Simulation summary

With MACE-MPA-0 (machine-learned potential), we obtain for ordered Sc0.2In0.6Al0.2N (Imm2) (biaxially strained by +3% in the (001) plane) a total energy per atom referenced to zero strain of 9.162 meV/atom and an average in-plane stress (σxx + σyy)/2 (tensile > 0) of 3.247 GPa.
Calculations on CsRbH2 (P4/mmm) with HSE06@PBE yield a calculated lowest direct band-gap energy E_dir of 3.856 eV.
With PBEsol+DMFT, we obtain for Mn6CN2 (P-31m) (at a pressure of 10 GPa) a largest local d moment surviving at long times in the paramagnet of 1.239 μ_B, a max. instantaneous d moment of 2.323 μ_B and a quasiparticle mass enhancement of 2.743.
With DFT-PBEsol, we obtain for TeSe3O (P1) an a of 4.059 Å, a unit cell dimension b of 6.240 Å, a length of lattice vector c of 9.763 Å, a crystal density of 5.285 g/cm³, an average distance from each atom to its closest neighbor of 2.246 Å and a shortest O nearest-neighbour distance of 1.991 Å.
Calculations on InPd2Pr (Fm-3m) with DFT-r2SCAN (remark: doubtful: the run may have ended in a false, metastable or unconverged electronic or spin state) yield a cell volume per atom of 20.4 Å³/atom.
With DFT-r2SCAN, we obtain for tetragonal dichromium boride (biaxially strained by -2% in the (001) plane) a cell volume per atom of 9.0 Å³/atom. Experimentally, unstrained Cr2B (I4/mcm) has a volume of 9.67 Å³/atom (diffraction).
Calculations on Ag3RuSc4 (P4/mmm) with r²SCAN-L yield a heat of formation of -0.35 eV/atom.
Calculations on Ga2Al2N3As (P3m1) (uniaxial [0001] strain of -3.6%) with DFT-PBEsol yield a DOS within ~0.2 eV of EF of 0.102 states/eV per atom, a total energy per atom referenced to zero strain of 11.63 meV/atom and a longitudinal stress in uniaxial tension (+) or compression (−) of -7.345 GPa.